W2Ru5 (R-3m), biaxial ε_∥ = +2.4%, (0001) plane by HSE → V/N 14.5 Å³ per atom
CS14 (R-3m), biaxial ε_∥ = +3%, (0001) plane by r2SCAN+D3(BJ) → V/N 26.6 Å³ per atom; vs measured: unstrained CS14 (R-3m): volume 25.30 Å³/atom (diffraction)
PdSe2 (Pa-3), P = 6 GPa by GGA-PBEsol → V/N 18.4 Å³ per atom; vs measured: PdSe2 (Pbca) at ambient pressure: volume 21.20 Å³/atom (diffraction)
CrPt12Zn3 (P4/mmm) by GGA-PBEsol → V/N 14.5 Å³ per atom
HfWB2 (Amm2) by GGA-PBEsol → V/N 11.2 Å³ per atom
Sc2GaAl3 (R-3m) by HSE03 → V/N 17.9 Å³ per atom
Sc2Ru3Co (R-3m), +2% [0001] uniaxial strain by GGA-PBEsol → V/N 15.3 Å³ per atom
Ti5Te4 (I4/m), P = 0.5 GPa by GGA-PBEsol → V/N 20.4 Å³ per atom; vs measured: Ti5Te4 (I4/m) at ambient pressure: volume 21.65 Å³/atom (diffraction)
ZnAl4As4S (R3m), biaxial ε_∥ = -2.4%, (0001) plane by HSE → V/N 21.6 Å³ per atom
AuAl8 (I4/mmm), biaxial ε_∥ = -0.75%, (100) plane by GGA-PBEsol → V/N 16.0 Å³ per atom
Ga6As3P2Sb (Cm), +1% [001] uniaxial strain by GFN1-xTB (tight binding) → V/N 25.5 Å³ per atom
AgMnI4 (C2) by MACE-MPA-0 (machine-learned potential) (remark: not the ground state) → V/N 41.7 Å³ per atom
MoReS4 (P-6m2), P = 0.5 GPa by r2SCAN+rVV10 → V/N 17.9 Å³ per atom
InGaAl3Sb5 (Cm), -0.8% biaxial strain in the (001) plane by r²SCAN → V/N 30.2 Å³ per atom
WRu5Al4 (P4/mmm), P = 5 GPa by r²SCAN → V/N 13.3 Å³ per atom
NbSnS2Se2 (R3m), P = 3 GPa by rev-vdW-DF2 → V/N 20.7 Å³ per atom
Pb3Si13 (R3m), P = 4 GPa by CHGNet 0.3.0 (machine-learned potential) → V/N 22.0 Å³ per atom
La2Si2O7 (P21) by r²SCAN → V/N 11.5 Å³ per atom; vs measured: La2Si2O7 (P-1): volume 13.17 Å³/atom (diffraction)
Cd4Zn4Se7Te (Pmm2) by PET-OMat-S (machine-learned potential) → V/N 27.4 Å³ per atom
NbRuCo (P63/mmc) by HSE → V/N 13.4 Å³ per atom
paraelectric thiourea (CH4N2S), P = 4.5 GPa by rVV10 → V/N 8.7 Å³ per atom; vs measured: CH4N2S (Pnma) at ambient pressure: volume 11.27 Å³/atom (diffraction)
Pd2Ge (P4/nmm), -2.4% biaxial strain in the (001) plane by GGA-PBEsol → V/N 14.7 Å³ per atom
La3Ag2NiSn3 (P-62m) by MACE-MPA-0 (machine-learned potential) → V/N 25.0 Å³ per atom
RuO2 (P42/mnm), biaxial ε_∥ = -2%, (001) plane by GFN1-xTB (tight binding) → V/N 10.3 Å³ per atom; vs measured: unstrained RuO2 (P42/mnm): volume 10.45 Å³/atom (diffraction)